| Crystal | Symmetry | Method | Remark | Highest-frequency Γ mode without LO–TO splitting [cm⁻¹] | experiment |
|---|---|---|---|---|---|
| ordered Sc0.5In0.5N | #166 | DFT (PBE) | without LO-TO splitting | 564 | - |
| zinc tin arsenide | #156 | PET-MAD-S 1.6 (machine-learned potential) | without LO-TO splitting | 239 | - |
| Li2FeCoO4 | #12 | MACE-MPA-0 (machine-learned potential) | without LO-TO splitting | 507 | - |
| BaHfTe3 | Pnma | PET-OMat-S (machine-learned potential) | without LO-TO splitting | 162 | - |
| AuCuSn2 | #164 | PET-OMAD-S (machine-learned potential) | without LO-TO splitting | 208 | - |
| MgZnBr4 | P2/m | PET-MAD-S 1.6+D3(BJ) (machine-learned potential) | without LO-TO splitting | 287 | - |
| Ti2AuCu | #99 | DFT (PBEsol) | without LO-TO splitting | 304 | - |
| CrCoCu | Imm2 | MACE-MPA-0 (machine-learned potential) | doubtful: it relaxed to a cell whose proportions differ from the given one's by over 8%; without LO-TO splitting | 236 | - |
| FeCoNi | #107 | EAM (force field) | without LO-TO splitting | 263 | - |
| Ga3Al2As4Sb | R3m | DFT (PBEsol) | without LO-TO splitting | 371 | - |
| AgCu2Sn | #63 | DFT (PBEsol) | without LO-TO splitting | 200 | - |
| magnesium germanium nitride | #156 | DFT (PBEsol) | without LO-TO splitting | 832 | - |
| Ti2NbN3 | #12 | SevenNet-0 (machine-learned potential) | without LO-TO splitting | 553 | - |
| BiSbTe3 | #10 | DFT-LDA | without LO-TO splitting | 160 | BiSbTe3 (alloy, R-3m): highest zone-centre phonon = 155.5 cm⁻¹ (Raman) |
| NiAgCu4 | Cm | MACE-MPA-0 (machine-learned potential) | without LO-TO splitting | 226 | - |
| LiNiO6I | #149 | DFT (PBE) | without LO-TO splitting | 660 | - |